Simulation summary

With HSE12s, we obtain for TaW2Mo (110) [P4mm, #99] (6.7 Å thin film) a theoretical band gap of 0.00 eV. Calculations on TlIn2N3O6 [C2, #5] with HSE06 hybrid DFT yield a theoretical band gap of 2.18 eV. Calculations on WRuNi2Si5 [C2, #5] with GGA-PBEsol yield a theoretical band gap of 0.00 eV. Calculations on CoSe2 [Fd-3m, #227] with PBEsol+DMFT yield a theoretical band gap of 0.00 eV. In experiments on CoSe2 (pyrite, Pa-3), the band gap is 0 eV (a metal, no gap). Calculations on CsAsF4 (100) [C2, #5] (7.6 Å thin film) with r2SCAN-L yield a theoretical band gap of 4.98 eV. Calculations on TiO2 [P6222, #180] with GW (G0W0 from PBE) yield a theoretical band gap of 5.64 eV. In the lab, TiO2 (phase not stated) shows a band gap of 3.2 eV (bulk). Calculations on the (11-20) surface of AgAuAl2O4 [P-6m2] (4.3 Å film) with mBEEF yield a theoretical band gap of 0.87 eV. With HSE06 hybrid DFT, we obtain for CsCl-type GdAl (110) (5.1 Å thin film) a theoretical band gap of 0.00 eV. With MS-PBEl, we obtain for Cs2MgCl4 [I4/mmm, #139] a theoretical band gap of 5.51 eV. With AK13, we obtain for Ge6Sn3SiC6 [Pm, #6] a theoretical band gap of 0.27 eV. With HSE06 hybrid DFT, we obtain for ZrS2 [Fd-3m] a theoretical band gap of 1.24 eV. Experiment gives ZrS2 (1T, P-3m1) a band gap of 1.68 eV. With SCAN0, we obtain for Cs2NiBi2 [Cmcm] a theoretical band gap of 1.68 eV. With HSE06 hybrid DFT, we obtain for BaSrZnBi2 [Cmc21, #36] a theoretical band gap of 0.44 eV. With r2SCAN meta-GGA, we obtain for the (11-20) surface of Pb3CdS2Se2 [R-3m] (8.3 Å film) a theoretical band gap of 1.74 eV. Calculations on a (100)-cut slab of IrCu (thickness ≈ 11 Å, indexed as {111} in the underlying cubic cell, Al substituted for the outermost Cu) with DFT-LDA yield a theoretical band gap of 0.00 eV. Calculations on URe3O12 [Im-3m] with HSE06 hybrid DFT yield a theoretical band gap of 0.00 eV. Calculations on sulvanite Cu3VS4 [P-43m, #215] with HSE06 hybrid DFT yield a theoretical band gap of 2.13 eV. Experimentally, it has a band gap of 1.55 eV (powder, optical spectroscopy). Calculations on TiMoN2 (10-10) [P-3m1, #164] (9.8 Å thin film) with GGA-PBEsol yield a theoretical band gap of 0.00 eV. Calculations on KNa2AsO4 [I-42m] with HSE12 yield a theoretical band gap of 6.02 eV. Calculations on the (010) surface of CaAs2 [Pnma] (7.6 Å film) with HSE06 hybrid DFT yield a theoretical band gap of 1.43 eV. Calculations on the (101) surface of Fe3B2 [P4/mbm] (3.8 Å film) with HSE06 hybrid DFT yield a theoretical band gap of 0.00 eV. With vdW-DF2, we obtain for V5Ir [Cmmm, #65] a theoretical band gap of 0.00 eV. Calculations on a (010)-cut slab of IrRh2In3 (thickness ≈ 13 Å, indexed as {110} in the underlying cubic cell, Zn substituted for the outermost In) with HISS+SOC yield a theoretical band gap of 0.00 eV. Calculations on CaAuBi2 (101) [P4/nmm, #129] (12.6 Å thin film) with r2SCAN+SOC yield a theoretical band gap of 0.00 eV.